CuPt-ordered InGaSb2 (R3m)
functional: PBE+D3(BJ)
density of states within about 0.2 eV of the Fermi level: 0.019 states/eV per atom

ZrSi2 (Cmcm)
functional: r2SCAN
volume: 16.8 Å³ per atom
measured: volume = 16.71 Å³/atom (diffraction)

Ca2ScNbO6 (#25)
functional: rSCAN
volume: 13.2 Å³ per atom

chalcopyrite CdSiAs2 (I-42d), +3% biaxial strain in the (001) plane
functional: PBE+D3(BJ)
volume: 24.5 Å³ per atom

YAu3 (#221)
functional: LDA
remark: without LO-TO splitting
highest zone-center phonon frequency: 155 cm⁻¹

FeGeSi (#46)
functional: PBE
formation energy: -0.14 eV per atom

In2GaAlO6 (Cm), +2% biaxial strain in the (001) plane
functional: HSE06@PBE
calculated smallest direct gap: 3.206 eV

yttrium scandate (#156)
functional: HSE06
calculated smallest direct gap: 5.586 eV

YCd2Ge2 (#164)
functional: PBE
calculated band gap: 0.00 eV

MoPtSeTe3 (#156)
functional: rev-vdW-DF2
formation energy: -0.11 eV per atom

hexagonal boron nitride, +2% biaxial strain in the (0001) plane
functional: rev-vdW-DF2
mean in-plane stress, positive in tension: 19.58 GPa

Fe3Ni4 (#12), -3% biaxial strain in the (100) plane, other dimensions held
functional: PBE
mean distance to the nearest neighbour: 2.424 Å
shortest distance from Fe to its first shell of neighbours: 2.423 Å
longest distance from Fe to its first shell of neighbours: 2.592 Å

CaTiO2Te (#156), +2.25% shear strain between [0001] and [1-100]
functional: PBE
lowest optical phonon at the zone centre (negative if imaginary): 99.17 cm⁻¹

Au3AgCu4Sn4 (#38)
functional: SevenNet-l3i5 (machine-learned potential)
volume: 18.8 Å³ per atom

Cd4SnS3Te2 (#107), at 0.5 GPa
functional: PBE
density of states within about 0.2 eV of the Fermi level: 0.168 states/eV per atom

SnTiO3, atomically thin sheet, on the lattice of SnHfO3
functional: WC
electron affinity: 3.36 eV